r²SCAN gives Pt2InSe3 (P-3m1, trigonal) a magnetic moment of 0.00 μB per atom.
r²SCAN predicts that Ni2TlBi2Sb (P63/mmc, hexagonal) (non-spin-polarized) has a calculated band gap of 0.00 eV.
r²SCAN+rVV10 gives FePS (P21/c, monoclinic) a calculated band gap of 1.07 eV. Experiment gives it a band gap of 0.25 eV (arsenopyrite type, ceramic, thermal gap, from data above 500 K, resistivity versus temperature).
r²SCAN+rVV10 predicts that AsTe2 (C2, monoclinic) has a calculated band gap of a free layer of 1.15 eV.
PBE gives Lu7Ir2Te2 (Imm2, orthorhombic) a formation energy of -0.89 eV per atom.
r²SCAN gives Na8Fe2O7 (R-3, rhombohedral) a formation energy of -1.49 eV per atom.
r²SCANh predicts that Li5Lu5Mg2O12 (F222, orthorhombic) has a calculated band gap of 5.86 eV.
r²SCAN gives Ta3Ge2 (P4/mbm) a formation energy of -0.32 eV per atom.
a learned potential, on a structure that the potential relaxed and DFT didn't gives Li2Se (P4/nmm, tetragonal) a volume by a learned potential, on a structure that it relaxed and DFT didn't of 17.13 Å³ per atom, a formation energy by a learned potential, on a structure that it relaxed and DFT didn't of -1.416 eV per atom and an energy above rivals by a learned potential, on a structure that it relaxed and DFT didn't of 48 meV per atom. Measurements on Li2Se (Fm-3m) find a volume of 18.05 Å³/atom (diffraction) and a formation enthalpy of -420.1 kJ/mol (298 K).
r²SCAN+U fit to orders gives K8Ni2Mo3O16 (P1) (transition: Curie) a Curie-Weiss temperature by the fit to orders of 11 K.
r²SCAN predicts that Li3Mn2P2F (I4mm, tetragonal) has a largest atomic moment of 3.64 μB, a magnetisation of 0.00 T and a lead of parallel spins over the best other order of -570.9 meV per magnetic atom.
r²SCAN+U predicts that NaMnZr2F11 (C2/m, monoclinic) has a volume of 14.7 Å³ per atom. As measured, it has a volume of 14.37 Å³/atom (293 K, diffraction).
r²SCAN gives SrNi2Pd3 (P6/mmm, hexagonal) a density of 8.52 g/cm³, an energy above competing phases of 133 meV/atom, a cohesive energy of 4.13 eV/atom and a states at Fermi level of 0.84 per eV per atom.
HSE06 gives CsSrCrUO6 (F-43m, cubic) a largest atomic moment of 2.50 μB, a magnetisation of 0.00 T and a lead of parallel spins over the best other order of -4 meV per magnetic atom.
r²SCAN+rVV10 predicts that scheelite-type NaBiW2O8 (I-4, tetragonal) has a formation energy of -2.20 eV per atom.
r²SCAN gives corundum-type Ti2O3 (R-3c, rhombohedral) a volume of 10.3 Å³ per atom. Measurements on it find a volume of 10.53 Å³/atom (diffraction).
harmonic phonons (r²SCAN+U, with PBEsol+U's Born charges) gives CoPt3O6 (Cmmm, orthorhombic) (element: Co) a lowest optical phonon at Γ (negative if imaginary) by r2SCAN+U of 111 cm⁻¹, a highest phonon at Γ without the LO shift by r2SCAN+U of 737 cm⁻¹, a lowest phonon among the waves that double the cell (negative if imaginary) by r2SCAN+U of 51 cm⁻¹, a most imaginary phonon (negative, or 0 if there is none) by r2SCAN+U of 0 cm⁻¹, a top of the phonon spectrum by r2SCAN+U of 776 cm⁻¹ and a mean phonon frequency by r2SCAN+U of 395 cm⁻¹.
PBEsol gives gamma-MoC (compare: mixture) a volume in PBEsol of 10.16 Å³ per atom and a formation energy in PBEsol of -0.214 eV per atom. As measured, it has a formation enthalpy of -0.0435 eV/atom (simple hexagonal, 298 K).
r²SCAN gives Li3MnIrO5 (C2/m, monoclinic) a formation energy of -1.81 eV per atom.
r²SCAN predicts that BaCu2Ge2 (C2/m) has a magnetic moment of 0.00 μB per atom.
r²SCAN predicts that Sr2GeS4 (P21/m, monoclinic) has a volume of 25.4 Å³ per atom.
r²SCAN+rVV10 gives WO3 (I23, cubic) a shear modulus of 35 GPa and a Young's modulus of 85 GPa.
r²SCAN+U+V gives KNiFeF6 (Pmmm, orthorhombic) (element: Fe) a mean U by linear response in r2SCAN of 4.33 eV and a mean V to the ligands by linear response in r2SCAN of 0.96 eV.
r²SCAN+rVV10 predicts that RhAsTe (Pmn21, orthorhombic) has a magnetic moment of 0.00 μB per atom.